Calculated properties

Within DFT-r2SCAN, the Ag-Cu-Al compound AgCuAl2 (No. 67) (cell parameters taken from IrCuAl2) is found to have a nearest-neighbor distance averaged over all atoms of 2.525 Å and a mean distance between the silver site and the 14 closest atoms of 2.785 Å.
NiTa2O6 (C2/m) was studied in DFT-r2SCAN, where its formation enthalpy equals -2.59 eV atom⁻¹.
Ir2Cu2Ni (C2/m) was studied in PBEsol+DMFT, where its calculated band gap Eg equals 0.00 eV.
Within DD-PBE0, RbMgAsCl6 (No. 149) is found to have a calculated band gap Eg of 5.85 eV.
Within DFT (LDA), the Ni-Au-Zn compound Ni2AuZn (No. 12) is found to have a density of states within about 0.4 eV of the Fermi energy of 1.141 states/eV per atom and a largest atomic spin magnetic moment of 0.000 μB.
Within DFT-r2SCAN, CaPdCuP2 (I-4m2) is found to have a basal-plane resistivity due to electron-phonon scattering at room temperature of 19.23 μΩ·cm, a c-axis resistivity due to electron-phonon scattering at room temperature of 13.47 μΩ·cm, an electron-phonon coupling strength λ of 0.288 and an electron mean free path λ (300 K) of 11.72 nm.
CoAgTe4 (cobalt silver telluride) (No. 10) (at a pressure of 1 GPa) was studied in BLYP (remark: without LO-TO splitting), where its ω_max(Γ) equals 227 cm⁻¹.
Within DFT-r2SCAN, BaAg2Br8 (I422) (-1% uniaxial strain along [110]) (remark: doubtful: it relaxed to a cell whose proportions differ from the given one's by over 8%; without LO-TO splitting) is found to have an ω_max(Γ) of 246 cm⁻¹.
Within MS-B86bl, the Mg-Mo-Rh compound MgMo2Rh3 (No. 123) is found to have a volume per atom of 14.7 Å³/atom.
Within MACE-MPA-0 (machine-learned potential), W3S8O (No. 65) (at a pressure of 4 GPa) is found to have a volume per atom of 23.9 Å³/atom.
Within DFT-HSE06, Sc3AlSi2 (scandium aluminum silicide) (No. 71) (sheared by +1.12% between the [100] and [010] axes) is found to have a lowest optical phonon frequency at Γ (imaginary shown as negative) of 156.8 cm⁻¹.
La4Se3SAt4 (No. 8) was studied in r²SCAN+D3(BJ), where its calculated band gap Eg equals 2.48 eV.
MgZnSi2Sb2P2 (No. 5) was studied in DFT-PBEsol, where its volume per atom equals 23.6 Å³/atom.
TlGeSbI6 (No. 149) was studied in WC, where its calculated band gap Eg equals 1.25 eV.
sodium lanthanum titanate (No. 146) was studied in rev-vdW-DF2 (remark: doubtful), where its electron effective mass equals 0.88 m0.
Within DFT-r2SCAN, sodium tetrachlorozincate (No. 65) is found to have a static dielectric constant κ of 7.0.
AgGaGeSe4 (No. 82) (uniaxial strain ∥ [100]: +1.2%) was studied in DFT-r2SCAN, where its calculated minimum direct band gap equals 1.681 eV. In experiments on unstrained Ag0.5Ga0.5Ge0.5Se2 (alloy, I-42d), the band gap is 2.01 eV (UV-Vis diffuse reflectance).
Within WC, NaMgAs (F-43m) (on the lattice of NaMgSb) is found to have a calculated minimum direct band gap of 0.177 eV.
the Ti-Ag compound TiAg3 (No. 194) was studied in LAK (remark: doubtful: it includes the strain energy of another functional's geometry), where its formation enthalpy equals 0.31 eV atom⁻¹.
Within HSEsol, TiZn2Si (titanium zinc silicide) (No. 123) (-2% (001) biaxial strain) is found to have a calculated band gap Eg of 0.00 eV.
V6N (vanadium nitride) (No. 162) was studied in HSE12s, where its calculated band gap Eg equals 0.00 eV.
the Ta-Nb compound Ta2Nb7 (No. 12) was studied in DFT-PBEsol, where its bulk modulus equals 188 GPa.
indium phosphate (No. 141) was studied in vdW-DF, where its volume per atom equals 11.9 Å³/atom. Measurements on InPO4 (Cmcm) find a volume of 11.75 Å³/atom (diffraction).
Within LC-ωPBE, MgPb3S4 (C2/m) is found to have a calculated band gap Eg of 5.28 eV.